{"compound": "hafnium titanate", "space_group": "#11", "method": "DFT (PBE)", "remark": "doubtful: it includes the strain energy of another functional's geometry", "formation energy [eV/atom]": -3.26, "expt.": "HfTiO4 (orthorhombic alpha-PbO2 type, disordered, Pbcn): formation enthalpy = -2034 kJ/mol (powder, 298 K, oxide-melt solution calorimetry with tabulated oxide enthalpies)"}
{"compound": "bismuth antimonide", "space_group": "#216", "method": "PBE+D3(BJ)", "formation energy [eV/atom]": 0.37}